1. layered perovskite Sr₂VO₄: r2SCANh calculated minimum direct band gap 1.81 eV, D_calc 5.20 g/cm3, energy relative to competing phases -18 meV/atom [observed: Sr2VO4 (I4/mmm): band gap 0.2 eV (film, optical conductivity)]
2. AgHgS [P2₁/c]: hybrid DFT (HSE06) calculated minimum direct band gap 1.83 eV
3. Ta3Se4 [R-3], (10-11) surface: r2SCAN+rVV10 electron work function 4.71 eV
4. LaCoN₃ [C2/m]: DFT (r2SCAN) elongation of the Wulff shape 1.51, flatness of the equilibrium crystal shape 1.06, largest {hkl} Wulff area fraction 45 %, average surface energy of the equilibrium crystal shape 0.59 J/m2, formation energy of a 5 nm nanoparticle -0.525 eV per atom, sphericity of the Wulff shape 0.85